With HSE06+D3, we obtain for α-HgI2 (P42/nmc) a theoretical E_gap of 2.0 eV. In the lab, it shows a band gap of 2.15 eV (298 K, direct).

Calculations on CrP2 (C2/m) with DFT-r2SCAN yield a theoretical E_gap of 0.0 eV.

Calculations on K₅Mo₄O₁₄F (C2/c, #15) with DFT-r2SCAN yield a theoretical E_gap of 4.2 eV.

Calculations on cubic BaZrO3 (Pm-3m) with r2SCAN+rVV10 yield a theoretical E_gap of 3.7 eV. Measurements on it find a band gap of 4.74 eV (cubic perovskite, UV-visible transmittance).

With r2SCAN+rVV10, we obtain for ScTa₂C₂N (P4/nmm, #129) a theoretical E_gap of 0.0 eV.

Calculations on Rb2CaBiI (P4/nmm) with DFT-HSE06 yield a theoretical E_gap of 1.8 eV.

Calculations on Sr₂ZrTeO₆ (R3̄, #148) with DFT-HSE06 yield a theoretical E_gap of 2.8 eV.

With r2SCAN+rVV10, we obtain for HoMo6Se8 (R-3) (remark: 4f levels left out) a theoretical E_gap of 0.0 eV. In experiments on it, the band gap is 0 eV (a metal, no gap).